| Compound | Space group | System | experimental value | Functional | Remark | Result |
|---|---|---|---|---|---|---|
| wurtzite CdSe | P63mc | - | band gap = 1.74 eV (α, 298 K) | HSE | - | calculated widest gap near the Fermi level 1.702 eV; calculated gap between filled and empty levels 1.702 eV |
| Bi$_{3}$SbSe$_{2}$Te$_{4}$ | No. 8 | bismuth-site manganese (MnBi) (site 3 of 3), 1 in 9 | - | DFT-LDA | - | calculated widest gap near the Fermi level 0.355 eV; calculated gap between filled and empty levels 0.000 eV |
| CuCrSnS$_{4}$ | No. 74 | tin-site hafnium (HfSn), 1 in 4 | undoped CuCrSnS4 (cubic, Fd-3m): band gap = 0.9 eV | GGA-PBEsol | - | calculated widest gap near the Fermi level 0.342 eV; calculated gap between filled and empty levels 0.342 eV |
| GeBi$_{2}$Sb$_{2}$Te$_{7}$ | No. 156 | - | - | optB88-vdW | - | calculated widest gap near the Fermi level 0.301 eV; calculated gap between filled and empty levels 0.301 eV |
| triclinic Mg$_{2}$B$_{2}$O$_{5}$ | - | magnesium-site gallium (GaMg) (site 2 of 2), 12.5% Ga | - | HSE | - | calculated widest gap near the Fermi level 4.328 eV; calculated gap between filled and empty levels 0.000 eV |
| Cd$_{2}$HgSeTe$_{2}$ | No. 156 | neutral selenium vacancy (VSe), 24-atom cell | - | GGA-PBEsol | - | calculated widest gap near the Fermi level 0.395 eV; calculated gap between filled and empty levels 0.395 eV |
| ordered Hg$_{0.5}$Cd$_{0.5}$Se$_{0.5}$Te$_{0.5}$ | No. 160 | neutral mercury-on-selenium antisite (HgSe), 28-atom cell | - | r²SCAN0 | doubtful: the step to a band edge, which was taken from another method's bands, may not hold here | calculated widest gap near the Fermi level 0.607 eV; calculated gap between filled and empty levels 0.366 eV |
| PbS | No. 186 | sulfur-site antimony (SbS), 1 in 18 | undoped PbS (NaCl type, Fm-3m): band gap = 0.42 eV | HSE | - | calculated widest gap near the Fermi level 0.303 eV; net spin moment of the cell 1 μB; largest spin moment on one atom 0.032 μB |
| ordered Hf$_{0.5}$Zr$_{0.5}$O$_{2}$ | No. 88 | neutral hafnium vacancy (VHf), 24-atom cell | - | TPSS | - | calculated widest gap near the Fermi level 3.648 eV; calculated gap between filled and empty levels 0.000 eV |
| ordered Ge$_{0.5}$Si$_{2.5}$N$_{4}$ | No. 6 | neutral nitrogen vacancy (VN) (site 1 of 8), 28-atom cell | - | GGA-PBEsol | doubtful | calculated widest gap near the Fermi level 1.414 eV |
| delafossite AgAlO$_{2}$ | No. 166 | aluminum-site scandium (ScAl), 1 in 7 | undoped AgAlO2 (3-layer polytype, R-3m): band gap = 3.2 eV (powder, diffuse reflectance) | r²SCAN | - | calculated widest gap near the Fermi level 1.966 eV; calculated gap between filled and empty levels 1.966 eV |
| Hf3TiO8 | I-42m | neutral Hf vacancy (8-fold site), 24-atom cell | - | GGA-PBE | - | calculated widest gap near the Fermi level 2.964 eV; calculated gap between filled and empty levels 0.000 eV |
| ordered In$_{0.5}$Ga$_{0.5}$AlO$_{3}$ | No. 146 | - | - | HSE06@PBE | - | calculated widest gap near the Fermi level 4.485 eV; calculated gap between filled and empty levels 4.485 eV |
| ordered InGa$_{0.5}$Al$_{0.5}$O$_{3}$ | No. 146 | - | - | PBEsol+D3 | - | calculated widest gap near the Fermi level 1.734 eV; calculated gap between filled and empty levels 1.734 eV |
| Ga$_{3}$PAs$_{2}$ | No. 156 | neutral arsenic vacancy (VAs) (site 2 of 2), under +0.5% of biaxial strain in the (0001) plane ({111} on the underlying cubic axes), 24-atom cell | - | HSEsol | - | calculated widest gap near the Fermi level 0.249 eV; calculated gap between filled and empty levels 0.000 eV |
| tetragonal CsHF$_{2}$ | No. 140 | - | - | GGA-PBEsol | - | calculated widest gap near the Fermi level 6.416 eV; calculated gap between filled and empty levels 6.416 eV |